Hg5SSeTe3 [R3m] was studied in PET-OMAD-S (machine-learned potential), where its shear modulus (VRH average) equals 12.20 GPa, its E$_{Hill}$ equals 33.50 GPa, its C$_{11}$ equals 65.32 GPa, its C$_{12}$ equals 34.12 GPa, its C$_{13}$ equals 31.20 GPa and its C$_{33}$ equals 73.90 GPa. A 2D form of CuCl$_2$ (cupric chloride) (-1.2% in-plane uniaxial strain perpendicular to the shortest lattice vector) was studied in r2SCAN meta-GGA (remark: doubtful: the run may have ended in a false, metastable or unconverged electronic or spin state), where its electron work function equals 6.74 eV. Within r2SCAN+D3(BJ), Hf3TiSe5Te3 [P3m1] (+2.4% uniaxial strain along [1-100]) is found to have a density of states within about 0.4 eV of the Fermi energy of 0.262 states/eV per atom, an elastic strain energy of 4.454 meV per atom and a stress along the uniaxial loading direction (positive for tension) of 2.225 GPa. antiperovskite SnBa$_3$O [Pm$\bar{3}$m, cubic] (under biaxial strain of +1.2% in the (110) plane) was studied in r2SCAN meta-GGA, where its V/N equals 33.2 Å³/atom. Experimentally, unstrained SnBa3O (Pm-3m) has a volume of 32.34 Å³/atom (diffraction). trigonal Pb$_2$CaTe$_3$ [P$\bar{3}$m1, trigonal] was studied in HSE06 hybrid DFT, where its V/N equals 34.0 Å³/atom. tetragonal TaGe$_2$ (tantalum digermanide) [I4/mmm, tetragonal] was studied in optB86b-vdW, where its ΔH$_f$ equals -0.21 eV/atom. Within DFT (PBEsol), Ruddlesden-Popper Sr2SnO4 [I4/mmm] (-2% uniaxial strain along [110]) is found to have a V/N of 14.6 Å³/atom. monoclinic Ga$_3$Ni$_2$LiO$_8$ [Cm, monoclinic] was studied in PBE+U, where its total magnetic moment per atom equals 0.14 μB/atom.